DFT results

| crystal | symmetry | system | functional | remark | result | experimental value |
|---|---|---|---|---|---|---|
| HfTi5N5 | C2/m | Zr atom occupying a Hf lattice site, sublattice concentration 1/4 | r2SCAN | - | cell length a 9.594 Å; unit cell dimension b 4.317 Å; unit-cell parameter c 6.049 Å; avg. dopant–NN distance (6 neighbors) 2.189 Å; volumetric strain based on volume per atom 0.219 % | - |
| Mo2Ru3Ni3 | P-6m2 | - | r2SCAN | - | cell length a 5.348 Å; unit-cell parameter c 4.166 Å | - |
| Cu2MnSiS4 | I-42m | In atom occupying a Si lattice site, sublattice concentration 1/5 | r2SCAN | - | cell length a 5.365 Å; unit-cell parameter c 10.41 Å; avg. dopant–NN distance (4 neighbors) 2.453 Å; volumetric strain based on volume per atom 2.006 % | - |
| Fe4Ir3Ni | C2/m | Co atom occupying an Ir lattice site (next to 8 Fe and 4 Ni), sublattice concentration 1/12 | PBEsol | not the ground state | cell length a 5.197 Å; unit cell dimension b 5.194 Å; unit-cell parameter c 7.574 Å; avg. dopant–NN distance (12 neighbors) 2.527 Å; volumetric strain based on volume per atom -0.968 % | - |
| hexagonal yttrium indium oxide | P6_3cm | - | HSE06 | - | cell length a 6.279 Å; unit-cell parameter c 12.24 Å | a = 6.26, c = 12.249 Å (diffraction) |
| Sn6Ge5Si | P3m1 | Sb atom occupying a Sn lattice site (site 4 of 6), sublattice concentration 1/24 | r2SCAN | - | cell length a 4.316 Å; unit-cell parameter c 21.37 Å; avg. dopant–NN distance (4 neighbors) 2.782 Å; volumetric strain based on volume per atom 0.219 % | - |
| magnesium nitride (Mg3N2) | Ia-3 | Pb atom occupying a Mg lattice site, sublattice concentration 1/24 | HSE06 | - | cell length a 10.01 Å; avg. dopant–NN distance (4 neighbors) 2.396 Å; volumetric strain based on volume per atom 2.860 % | - |
| 2H-copper aluminum oxide | - | Pt atom occupying an Al lattice site, dopant: Pt, 12.5% | r2SCAN | - | cell length a 2.892 Å; unit-cell parameter c 11.34 Å; avg. dopant–NN distance (6 neighbors) 2.074 Å; volumetric strain based on volume per atom 3.761 % | - |